DFT results

DFT-r2SCAN predicts that rutile chromium(IV) oxide has an energy of formation of -2.19 eV/atom. In the lab, CrO2 (P42/mnm) shows a formation enthalpy of -599 kJ/mol (298 K, thermochemical tables).

r²SCAN+rVV10 predicts that MgZn2Te3 (Cc) has a density of 4.99 g/cm³, an energy above competing phases of 14 meV/atom and a cohesive energy of 2.78 eV/atom.

DFT-r2SCAN gives Fe$_3$CoIn (Cm) a density of 8.46 g/cm³, an energy above competing phases of 175 meV/atom, a cohesive energy of 4.15 eV/atom and a states at Fermi level of 0.49 per eV per atom.

DFT-r2SCAN predicts that the (100) surface of Sr3Sn2O7 (Cmcm) has an adsorption energy of CO on a metal or metalloid ion of -0.28 eV.